Calculations on Mg3PbH2 (space group Cmcm) with hybrid DFT (HSE06) yield a bulk modulus B of 49 GPa.
Calculations on ZrPtPb (space group F-43m) with vdW-DF3-opt2 yield a bulk modulus B of 130 GPa.
With DFT (r2SCAN), we obtain for Rb2Li2ZrSe4 (space group C222) a bulk modulus B of 17 GPa.
Calculations on hexagonal MnMoP2 (space group P63/mmc) with DFT (PBEsol) yield a bulk modulus B of 205 GPa.
Calculations on orthorhombic P2S3 (space group Pnma) with PET-OMat-S+D3(BJ) (machine-learned potential) yield a bulk modulus B of 23 GPa.
Calculations on B35 FeGe with PET-OMat-S (machine-learned potential) yield a bulk modulus B of 137 GPa. Experiment gives it a bulk modulus of 135 GPa (hexagonal kagome parent cell, single crystal, high-pressure single-crystal XRD).
With PET-OMat-S (machine-learned potential), we obtain for tetragonal MnCoAl (space group I4mm) (remark: doubtful: it relaxed to a cell whose proportions differ from the given one's by over 8%) a bulk modulus B of 130 GPa.
With SevenNet-0 (machine-learned potential), we obtain for NbW2CoAl2 (space group Pmma) (remark: doubtful: it relaxed to a cell whose proportions differ from the given one's by over 8%) a bulk modulus B of 208 GPa.
With SevenNet-0 (machine-learned potential), we obtain for tetragonal Ir4Au5Ni (space group P4/mmm) a bulk modulus B of 198 GPa.
Calculations on tetragonal YCrRh6 (space group P4/mmm) with DFT (PBEsol) yield a bulk modulus B of 223 GPa.
With DFT (r2SCAN), we obtain for cubic TiO2 (space group Fd-3m) a bulk modulus B of 99 GPa. When TiO2 (phase not stated) is measured, the bulk modulus is 208 GPa.
Calculations on tetragonal Be4ZnTe5 (space group I-4m2) with PET-OMat-S+D3(BJ) (machine-learned potential) yield a bulk modulus B of 58 GPa.
Calculations on orthorhombic ordered AlP0.625Sb0.375 (space group Amm2) with hybrid DFT (HSE06) yield a bulk modulus B of 75 GPa.
With DFT (PBEsol), we obtain for Co3Al4 (space group I4/mmm) a bulk modulus B of 151 GPa.
With DFT (r2SCAN), we obtain for trigonal Cs2CeBr6 (space group P-3m1) a bulk modulus B of 13 GPa.
With PET-OMat-S (machine-learned potential), we obtain for tetragonal Zr4CrMn3 (space group P4/mmm) a bulk modulus B of 122 GPa.
With MACE-MPA-0 (machine-learned potential), we obtain for tetragonal AuAlGeSe4 (space group I-4) a bulk modulus B of 34 GPa.
Calculations on CrRh6Pt (space group P4/mmm) with SevenNet-l3i5 (machine-learned potential) yield a bulk modulus B of 258 GPa.
Calculations on monoclinic C20H28Cl2O4 (space group P21/c) with r²SCAN+D3(BJ) yield a bulk modulus B of 11 GPa.
Calculations on orthorhombic BeSiSb2 (space group Amm2) with PET-OMat-S (machine-learned potential) yield a bulk modulus B of 56 GPa.
Calculations on Mn4CuAgGa2 (space group Pm) with PET-OMat-S (machine-learned potential) yield a bulk modulus B of 139 GPa.
Calculations on Sc3CuPd (space group P2/m) with DFT (PBEsol) yield a bulk modulus B of 86 GPa.
With hybrid DFT (HSE06), we obtain for WRu2Zn (space group Fm-3m) a bulk modulus B of 290 GPa.
Calculations on cubic Pd7Pb (space group Fm-3m) with hybrid DFT (HSE06) yield a bulk modulus B of 158 GPa.